Computed values

When potassium hydride (KH) [Fm-3m, No. 225] is calculated with optB86b-vdW, the cell volume per atom is 22.1 A^3/atom. Experiment gives it a volume of 23.15 Å³/atom (diffraction).